Si3Sb4 [Fd-3m] | PET-MAD-S 1.6 (machine-learned potential) | shear modulus (Hill average) 13.38 GPa | Young's modulus (Hill average) 37.32 GPa | elastic constant C11 65.82 GPa | elastic constant C12 55.46 GPa | elastic constant C44 24.74 GPa | Poisson's ratio (Hill average) 0.394
B₄As₃P [No. 8] | PBEsol | shear modulus (Hill average) 136.8 GPa | Young's modulus (Hill average) 313.7 GPa | highest zone-centre vibration of the computed cell 738.5 cm⁻¹ | energy of mixing from BP and BAs in the P63mc structure 12.74 meV/atom | Poisson's ratio (Hill average) 0.147 | Vickers hardness (empirical estimate) 20.66 GPa
RuPd₂NiGe₂ [No. 115] | PET-OMat-S (machine-learned potential) | shear modulus (Hill average) 37.03 GPa | Young's modulus (Hill average) 103.0 GPa | elastic constant C11 178.7 GPa | elastic constant C12 126.0 GPa | elastic constant C13 142.5 GPa | elastic constant C33 270.6 GPa
Nb₄N₂SnS [No. 187] | PET-OMat-S (machine-learned potential) | shear modulus (Hill average) 60.51 GPa | Young's modulus (Hill average) 159.6 GPa | elastic constant C11 196.0 GPa | elastic constant C12 79.51 GPa | elastic constant C13 146.8 GPa | elastic constant C33 269.9 GPa
Ta₄V₄AlSn₃ [No. 10] | MACE-MPA-0 (machine-learned potential) | shear modulus (Hill average) 79.64 GPa | Young's modulus (Hill average) 201.6 GPa | highest zone-centre vibration of the computed cell 426.3 cm⁻¹ | energy of mixing from TaVSn and TaVAl in the Imma structure -26.49 meV/atom | Poisson's ratio (Hill average) 0.266 | longitudinal speed of sound in a polycrystal 4.924 km/s
Hf₂ZrAlC₄ [No. 47] | PET-OMAD-S (machine-learned potential) | shear modulus (Hill average) 127.8 GPa | Young's modulus (Hill average) 321.1 GPa | Poisson's ratio (Hill average) 0.257 | longitudinal speed of sound in a polycrystal 6.534 km/s | transverse speed of sound in a polycrystal 3.738 km/s | elastic Debye temperature 542.0 K
HfCuGa [P-6m2] | PET-OMat-S (machine-learned potential) | shear modulus (Hill average) 73.59 GPa | Young's modulus (Hill average) 184.4 GPa | elastic constant C11 233.4 GPa | elastic constant C12 78.91 GPa | elastic constant C13 85.98 GPa | elastic constant C33 164.5 GPa
ordered Hf₀.₅Zr₀.₅B₂ [No. 71] | MACE-MPA-0 (machine-learned potential) | shear modulus (Hill average) 222.0 GPa | Young's modulus (Hill average) 513.3 GPa | Poisson's ratio (Hill average) 0.156 | longitudinal speed of sound in a polycrystal 8.017 km/s | transverse speed of sound in a polycrystal 5.118 km/s | elastic Debye temperature 771.7 K [experiment: Hf0.5Zr0.5B2 (alloy, P6/mmm): Young's modulus = 528.2 GPa (98% dense, micro-indentation)]
Pb₃HgSeTe₃ [No. 38] | PBEsol | shear modulus (Hill average) 17.11 GPa | Young's modulus (Hill average) 43.28 GPa | Poisson's ratio (Hill average) 0.265 | longitudinal speed of sound in a polycrystal 2.526 km/s | transverse speed of sound in a polycrystal 1.429 km/s | elastic Debye temperature 149.3 K
NaBaLaI₆ [No. 143] | MACE-MPA-0 (machine-learned potential) | shear modulus (Hill average) 9.82 GPa | Young's modulus (Hill average) 25.54 GPa | elastic constant C11 31.26 GPa | elastic constant C12 13.59 GPa | elastic constant C13 18.13 GPa | elastic constant C33 29.85 GPa
BaWF6 [P312] | PBEsol | shear modulus (Hill average) 6.84 GPa | Young's modulus (Hill average) 18.69 GPa | elastic constant C11 24.54 GPa | elastic constant C12 18.16 GPa | elastic constant C13 23.65 GPa | elastic constant C33 47.57 GPa
marcasite-type FeSe₂ | r2SCAN | shear modulus (Hill average) 101.8 GPa | Young's modulus (Hill average) 240.6 GPa | Poisson's ratio (Hill average) 0.182 | longitudinal speed of sound in a polycrystal 6.032 km/s | transverse speed of sound in a polycrystal 3.761 km/s
In₄AlGaP₂As₄ [No. 8] | SevenNet-l3i5+D3(BJ) (machine-learned potential) | shear modulus (Hill average) 29.09 GPa | Young's modulus (Hill average) 75.17 GPa | highest zone-centre vibration of the computed cell 342.4 cm⁻¹ | energy of mixing from In2AlPAs2 and In2GaPAs2 in the P3m1 structure -0.969 meV/atom | Poisson's ratio (Hill average) 0.292 | Vickers hardness (empirical estimate) 4.393 GPa
Mg₂FeH₆ [No. 225], under an applied pressure of 5 GPa | PBEsol | shear modulus (Hill average) 73.45 GPa | Young's modulus (Hill average) 178.3 GPa | elastic constant C11 199.6 GPa | elastic constant C12 55.87 GPa | elastic constant C44 74.51 GPa
RbCdInF₆ [No. 149] | SevenNet-l3i5 (machine-learned potential) | shear modulus (Hill average) 10.51 GPa | Young's modulus (Hill average) 27.86 GPa | elastic constant C11 56.29 GPa | elastic constant C12 33.59 GPa | elastic constant C13 15.71 GPa | elastic constant C33 25.78 GPa
La₂ScCu [No. 99] | PET-OMat-S (machine-learned potential) | shear modulus (Hill average) 21.09 GPa | Young's modulus (Hill average) 53.39 GPa | elastic constant C11 70.05 GPa | elastic constant C12 23.38 GPa | elastic constant C13 28.05 GPa | elastic constant C33 46.95 GPa
ordered Sr₀.₅Ca₀.₅O [No. 141] | rigid-ion Morse (force field) | shear modulus (Hill average) 51.07 GPa | Young's modulus (Hill average) 129.5 GPa | elastic constant C11 204.2 GPa | elastic constant C12 34.53 GPa | elastic constant C13 36.81 GPa | elastic constant C33 214.2 GPa
NbW2Si6 [C222] | PET-OMat-S (machine-learned potential) | shear modulus (Hill average) 134.0 GPa | Young's modulus (Hill average) 328.9 GPa | Poisson's ratio (Hill average) 0.228 | longitudinal speed of sound in a polycrystal 6.766 km/s | transverse speed of sound in a polycrystal 4.017 km/s | elastic Debye temperature 549.8 K
Cd2GeSiN4 [I-4] | MACE-MPA-0+D3(BJ) (machine-learned potential) | shear modulus (Hill average) 64.15 GPa | Young's modulus (Hill average) 169.7 GPa | elastic constant C11 240.0 GPa | elastic constant C12 137.1 GPa | elastic constant C13 135.6 GPa | elastic constant C33 167.6 GPa
Nb₃HfCN₃ [No. 107] | MACE-MPA-0 (machine-learned potential) | shear modulus (Hill average) 95.90 GPa | Young's modulus (Hill average) 258.6 GPa | elastic constant C11 604.6 GPa | elastic constant C12 168.0 GPa | elastic constant C13 163.5 GPa | elastic constant C33 405.1 GPa
Sn₂TiS₂Se₄ [No. 164] | rVV10 | shear modulus (Hill average) 17.52 GPa | Young's modulus (Hill average) 45.12 GPa | elastic constant C11 102.9 GPa | elastic constant C12 28.72 GPa | elastic constant C13 16.22 GPa | elastic constant C33 36.00 GPa
Ga2TeS [R3m] | PET-MAD-S 1.6 (machine-learned potential) (remark: doubtful: it relaxed to a cell whose proportions differ from the given one's by over 8%) | shear modulus (Hill average) 11.65 GPa | Young's modulus (Hill average) 31.26 GPa | elastic constant C11 71.67 GPa | elastic constant C12 40.35 GPa | elastic constant C13 14.14 GPa | elastic constant C33 39.75 GPa
HgZn5S4Te2 [Cm] | PBEsol | shear modulus (Hill average) 25.78 GPa | Young's modulus (Hill average) 68.03 GPa | Poisson's ratio (Hill average) 0.319 | longitudinal speed of sound in a polycrystal 4.200 km/s | transverse speed of sound in a polycrystal 2.164 km/s
Mn₂RuAl₃ [No. 123] | MACE-MPA-0 (machine-learned potential) | shear modulus (Hill average) 71.86 GPa | Young's modulus (Hill average) 180.1 GPa | elastic constant C11 190.4 GPa | elastic constant C12 99.34 GPa | elastic constant C13 96.93 GPa | elastic constant C33 140.7 GPa